Computed values

Compound; Symmetry; Method; Mean atomic volume [Å3/atom]; observed
Mg2Pd5CdBi2; R3m; r²SCAN; 18.0; -
CuAl2AsSe2; I-4m2; HSE; 22.3; -
KAgO; Cmme; r²SCAN; 19.9; KAgO (I-4m2): volume = 22.34 Å³/atom (diffraction)
SrPb(CN2)2; Pmc21; r²SCAN; 17.0; -
Cs2BaCeO4; C2/m; r²SCAN; 21.4; -
barium niobium sulfide (BaNbS3); P63/mmc; r²SCAN; 23.7; -
rubidium sulfide (Rb13S2); R-3; r²SCAN; 82.9; -
cesium lithium vanadium sulfide (Cs2LiVS4); Fddd; r²SCAN; 31.2; volume = 29.98 Å³/atom (diffraction)
magnesium indium bromide (MgIn2Br4); Fd-3m; r²SCAN; 36.4; -
Cs2CuP; Cmcm; r²SCAN; 33.0; -
scandium magnesium cobalt germanide (Sc4MgCo6Ge6); Im-3m; r²SCAN; 15.0; -
YB3O6; Pbcn; r²SCAN+rVV10; 9.6; -
intermetallic La2RuAl; Fm-3m; GGA-PBEsol; 23.8; -
scheelite-type bismuth orthoarsenate; -; HSE; 12.6; volume = 12.58 Å³/atom (diffraction)
tin niobium sulfide (SnNbS2); P63/mmc; optB86b-vdW; 20.9; volume = 20.78 Å³/atom (diffraction)
intermetallic RaAu; Pm-3m; r²SCAN; 34.5; -
CeN; Fm-3m; r²SCAN; 16.4; volume = 15.73 Å³/atom (diffraction)
potassium thallium fluoride (K3TlF4); Fmm2; r²SCAN; 19.7; -
L11 silver antimony ditelluride; -; r²SCAN+rVV10; 27.9; AgSbTe2 (P4/mmm): volume = 27.91 Å³/atom (293 K, diffraction)
intermetallic Li2PdAg3; P-3m1; r²SCAN; 15.7; -
rubidium copper sulfide (RbCu3S2); P-3m1; r²SCAN+rVV10; 23.9; -
lead tungsten oxide (Pb2WO5); C2/m; r²SCAN; 17.6; -
GeNbTe; Immm; r²SCAN; 20.7; -
tungstia; P63; r²SCAN; 12.0; WO3 (P21/c): volume = 13.24 Å³/atom (diffraction)
LiBH3; C2/c; r²SCAN; 7.3; -
AcZnSnH; P3m1; r²SCAN; 21.5; -
perovskite NaSbO3; Pnma; r²SCAN; 11.3; volume = 11.21 Å³/atom (diffraction)
LiYGe; Pnma; r²SCAN; 20.2; -
potassium actinium tin oxide (KAcSn2O6); I-42m; r²SCAN; 13.6; -
KScTe2; I4/mcm; r²SCAN+rVV10; 34.6; -
intermetallic NiCuZn; P4mm; r²SCAN; 11.6; -
intermetallic LiMgPt2; P-6m2; r²SCAN; 14.9; -